DFT results

With r²SCAN, we obtain for TaMoVCrC2 (space group P4mm) (+2% uniaxial strain along [110]) (remark: without LO-TO splitting) a highest Γ-point phonon frequency of 714 1/cm. With MACE-MPA-0 (machine-learned potential), we obtain for Au6As2O6SeS (space group R3) (remark: without LO-TO splitting) a highest Γ-point phonon frequency of 906 1/cm. Calculations on Y2Sc6C (space group Fm-3m) with GGA-PBEsol (remark: without LO-TO splitting) yield a highest Γ-point phonon frequency of 399 1/cm. Calculations on YAsTe (space group P4/nmm) with PET-OMat-S (machine-learned potential) (remark: without LO-TO splitting) yield a highest Γ-point phonon frequency of 177 1/cm. Calculations on kesterite Ag2ZnSnS4 (at a pressure of 8 GPa) with HSE (remark: without LO-TO splitting) yield a highest Γ-point phonon frequency of 393 1/cm. With HSE, we obtain for ZrIrCoAl (space group F-43m) (remark: without LO-TO splitting) a highest Γ-point phonon frequency of 279 1/cm. With r²SCAN, we obtain for B4N2PAs (space group P3m1) (+1.5% shear deformation between [11-20] and [0001]) (remark: without LO-TO splitting) a highest Γ-point phonon frequency of 1003 1/cm. With HSE, we obtain for TiTaW4 (space group Cmmm) (remark: without LO-TO splitting) a highest Γ-point phonon frequency of 268 1/cm. Calculations on Ca2SiO4 (space group P2_1/m) with MACE-MPA-0 (machine-learned potential) (remark: without LO-TO splitting) yield a highest Γ-point phonon frequency of 918 1/cm. Calculations on MgSc2HfN4 (space group P2/m) with GGA-PBEsol (remark: without LO-TO splitting) yield a highest Γ-point phonon frequency of 671 1/cm. With r²SCAN, we obtain for MgCdHgSe3 (space group P-4m2) (remark: without LO-TO splitting) a highest Γ-point phonon frequency of 309 1/cm. Calculations on Mn3Co4Ge (space group I4/mmm) ((100) biaxial strain, ε_∥ = +1.6%, ε_⊥ = 0) with GGA-PBEsol (remark: without LO-TO splitting) yield a highest Γ-point phonon frequency of 289 1/cm. Calculations on Pb4CdS5 (space group R-3m) with r²SCAN (remark: without LO-TO splitting) yield a highest Γ-point phonon frequency of 245 1/cm. Calculations on BaScPd2Ga2 (space group P-3m1) with HSE (remark: without LO-TO splitting) yield a highest Γ-point phonon frequency of 222 1/cm. With PET-MAD-S 1.6 (machine-learned potential), we obtain for TaNb3Ni2 (space group Amm2) (under biaxial strain of -0.8% in the (100) plane) (remark: without LO-TO splitting) a highest Γ-point phonon frequency of 260 1/cm. With PET-OMAD-S (machine-learned potential), we obtain for CaPtSiN (space group P4/nmm) (remark: without LO-TO splitting) a highest Γ-point phonon frequency of 1006 1/cm. Calculations on LiAg2In3O6 (space group C2/m) with MACE-MPA-0 (machine-learned potential) (remark: without LO-TO splitting) yield a highest Γ-point phonon frequency of 560 1/cm. Calculations on Mg6CuAg (space group I4/mmm) with GGA-PBEsol (remark: without LO-TO splitting) yield a highest Γ-point phonon frequency of 253 1/cm. With Stillinger-Weber (force field), we obtain for CdZn2Se3 (space group P3m1) (at 1.5 GPa) (remark: without LO-TO splitting) a highest Γ-point phonon frequency of 333 1/cm. With MACE-MPA-0 (machine-learned potential), we obtain for Cd4Zn2SeS3Te2 (space group C2) (remark: without LO-TO splitting) a highest Γ-point phonon frequency of 258 1/cm. Calculations on Sn2Ge5C (space group Cmm2) (+0.8% biaxial strain in the (100) plane) with GGA-PBEsol (remark: without LO-TO splitting) yield a highest Γ-point phonon frequency of 477 1/cm. With PET-OMat-S (machine-learned potential), we obtain for Hf2MoIn (space group P4/mmm) (remark: without LO-TO splitting) a highest Γ-point phonon frequency of 188 1/cm. Calculations on Ru (space group Pm-3n) with HSE (remark: without LO-TO splitting) yield a highest Γ-point phonon frequency of 311 1/cm. Calculations on delafossite CuGaO2 (at a pressure of 7.5 GPa) with GGA-PBEsol (remark: without LO-TO splitting) yield a highest Γ-point phonon frequency of 742 1/cm. In the lab, CuGaO2 (rhombohedral delafossite, R-3m) at ambient pressure shows a highest zone-centre phonon of 729 cm⁻¹ (Raman spectroscopy).